Calculated properties

rev-vdW-DF2 run on PbBrCl (space group Cmmm) (remark: without LO-TO splitting) finished: highest Γ-point phonon frequency = 213 cm⁻¹
DFT-PBEsol run on cubic BaZrO3 (space group Pm-3m), -2% (110) biaxial strain finished: V/N = 14.2 Å3/atom; vs lab value: unstrained BaZrO3 (Pm-3m): volume 14.73 Å³/atom (diffraction)
optB88-vdW run on Al4C2SSe (space group I-4) finished: CBM effective mass = 0.32 m_e
PET-MAD-S 1.6 (machine-learned potential) run on rhombohedral Sc2NbMo3 (space group R-3m) finished: shear modulus (VRH average) = 58.39 GPa, aggregate Young's modulus Y (VRH) = 154.0 GPa, c11 = 227.3 GPa, c12 = 111.7 GPa, c13 = 87.67 GPa, c33 = 245.3 GPa
DFT (r2SCAN) run on rhombohedral Sc2SbSe (space group R-3m) finished: bulk modulus B = 76 GPa
hybrid DFT (HSE06) run on monoclinic NiCu6 (space group C2/m), under uniaxial strain of -1.5% in the [010] direction finished: electronic DOS in a window of about ±0.2 eV centered on the Fermi energy = 0.289 states/eV per atom, elastic strain energy = 0.877 meV atom⁻¹, stress along the uniaxial loading direction (positive for tension) = -1.772 GPa
BEEF-vdW run on tetragonal HgI (space group I4/mmm) finished: CBM effective mass = 0.23 m_e
DFT-PBEsol run on trigonal Fe2Pt7 (space group P-31m), under uniaxial strain of +1.5% in the [0001] direction finished: average Poisson strain = -0.441 %
MS1 run on rhombohedral Au2SnSb2 (space group R-3m), +3% (0001) biaxial strain finished: electronic DOS in a window of about ±0.2 eV centered on the Fermi energy = 0.492 states/eV per atom
DFT (r2SCAN) run on orthorhombic RbK3I4 (space group Cmmm), at the lattice parameters of RbTl3I4 finished: θD from elastic constants = 131.5 K
SCAN+rVV10 run on tetragonal TiTe3 (space group P4/mmm), -2% (110) biaxial strain finished: net magnetic moment μ = 0.53 Bohr magnetons per atom
hybrid DFT (HSE06) run on Cs2CuAuCl2Br4 (space group I4/mmm), -1% uniaxial strain along [100] (remark: doubtful) finished: reciprocal of the direction-averaged inverse hole effective mass = 0.433 m_e
DFT (r2SCAN) run on hexagonal Bi2Si3O9 (space group P63/m), under uniaxial strain of +2.4% in the [1-100] direction finished: unit cell dimension c = 9.437 Å, density ρ = 5.493 g cm⁻³, mean nearest-neighbor separation = 1.695 Å, smallest first-neighbour distance of silicon = 1.612 Å, maximum first-shell Si–neighbour separation r_max = 1.652 Å, average Poisson strain = -0.476 %
SCAN+rVV10 run on C6H8O4 (space group P1), +3.6% biaxial strain in the (010) plane (remark: doubtful) finished: reciprocal of the direction-averaged inverse hole effective mass = 4.596 m_e
DFT (LDA) run on Fe4Pt3Ni (space group Pmmm) finished: V/N = 12.4 Å3/atom
PET-OMat-S (machine-learned potential) run on trigonal Mo2Ru7Co (space group P3m1) finished: min. optical phonon freq. at Γ (imag. as negative) = 44.56 cm⁻¹